| Formula | Space group | System | Method | Result | measured |
|---|---|---|---|---|---|
| KTl2CrF6 | Fm-3m, cubic | - | PBE+U | total magnetic moment per atom 0.30 μ_B/atom | - |
| Mo2VReS8 | P-6m2 | - | r2SCAN+rVV10 | total magnetic moment per atom 0.14 μ_B/atom | - |
| Mg2ZnO3 | P63/mmc, hexagonal | - | r2SCAN meta-GGA | formation energy per atom -2.47 eV/atom | - |
| WZ aluminum arsenide | - | - | DFT (PBEsol) | softest optical mode frequency at q = 0 (negative if unstable) 67.09 cm-1 | - |
| NaSbSeTe | - | sheet, -1.2% uniaxial strain along a shortest lattice vector | r2SCAN+D3(BJ) | E_vac − E_VBM 4.53 eV | - |
| Ru | Fm-3m | - | PW91 | C44 244.3 GPa; Poisson's ratio from the Hill-averaged bulk and shear moduli 0.248; aggregate compressional wave velocity VP 6.775 km/s; polycrystalline transverse sound velocity 3.924 km/s; Debye temperature ΘD from the average sound velocity 539.4 K | Ru (P63/mmc): transverse speed of sound = 3.93 km/s (single crystal, 295 K); Ru (hcp, P63/mmc): Poisson's ratio = 0.25, longitudinal speed of sound = 6530 m/s (293 K); Ru (hexagonal, P63/mmc): Debye temperature = 600 K (approximate) |
| GaF3 | R-3c | - | DFT (PBEsol) | softest optical mode frequency at q = 0 (negative if unstable) 137.3 cm-1; mean electronic dielectric constant ε∞ 2.343; n∞ (orientational average) 1.531; optical anisotropy Δn (ne − no) 0.010 | refractive index = 1.457 (at 589 nm, only one index listed) |
| PbPTe3 | - | sheet | DFT-LDA | E_vac − E_CBM 4.29 eV | - |
| CdZn2O3 | P63mc, hexagonal | - | PET-OMat-S (machine-learned potential) | C44 28.55 GPa | - |
| TiRu3O8 | P2/m, monoclinic | -1% biaxial strain in the (001) plane | GFN1-xTB (tight binding) | energy difference ΔE with respect to the unstrained lattice 1.518 meV atom⁻¹; direction-averaged in-plane stress σip (positive for tension) -2.296 GPa | - |
| HfTi2VS8 | Pmmm | -1% biaxial strain in the (100) plane | SevenNet-0 (machine-learned potential) | energy difference ΔE with respect to the unstrained lattice 1.482 meV atom⁻¹; direction-averaged in-plane stress σip (positive for tension) -1.188 GPa | - |
| CoPdCu | P3m1, trigonal | - | MACE-MPA-0 (machine-learned potential) | average volume per atom 13.1 Å³/atom | - |